First-principles data

cubic MoSrS₃ (#221), under 1.5 GPa pressure | HSE03 | density of states within about 0.2 eV of the Fermi energy 0.449 states/eV per atom
B1 tantalum carbide | AM05 | density of states within about 0.2 eV of the Fermi energy 0.304 states/eV per atom | mean Fermi speed 9.750 10⁵ m/s | isotropic shear modulus μ (Hill approximation) 237.2 GPa | VRH Young's modulus 580.6 GPa | C11 792.1 GPa | C12 129.3 GPa [measured: shear modulus 216 GPa (room-temperature experiment of Brown et al. 1966), Young's modulus 537 GPa (face-centered cubic), C11 595 GPa (B1, single crystal, ultrasonics), C12 150 GPa (B1, single crystal, neutron data)]
tetragonal GaNi₅P (#123), under biaxial strain of +1.6% in the (100) plane | r2SCAN+rVV10 | density of states within about 0.2 eV of the Fermi energy 0.175 states/eV per atom | strain energy Es 5.410 meV/atom | average of the two in-plane principal stresses (tension taken as positive) 4.660 GPa
gamma-TiCu (P4/nmm), +0.75% shear strain between [001] and [100] | r2SCAN+D3(BJ)-ATM | density of states within about 0.2 eV of the Fermi energy 0.576 states/eV per atom | mean Fermi speed 3.929 10⁵ m/s | strain energy Es 0.217 meV/atom | shearing stress 0.678 GPa
hexagonal AlTaHf (#194), cell parameters taken from HfZrAl | DFT (r2SCAN) (remark: doubtful) | density of states within about 0.2 eV of the Fermi energy 0.410 states/eV per atom
cubic GaIr₃C (#221) | hybrid DFT (HSE06) | density of states within about 0.2 eV of the Fermi energy 0.436 states/eV per atom | isotropic shear modulus μ (Hill approximation) 43.60 GPa | VRH Young's modulus 124.6 GPa | C11 374.3 GPa | C12 249.5 GPa | C44 34.20 GPa
cubic SnCoPtMn (#216), under 4 GPa pressure | DFT (r2SCAN) | density of states within about 0.2 eV of the Fermi energy 0.188 states/eV per atom | mean Fermi speed 9.065 10⁵ m/s | electron spin polarization in an energy window around EF 48.94 % | highest spin moment of any atom 3.914 μB
tetragonal Al₂Au₂Ba (#129) | DFT-PBEsol | density of states within about 0.2 eV of the Fermi energy 0.597 states/eV per atom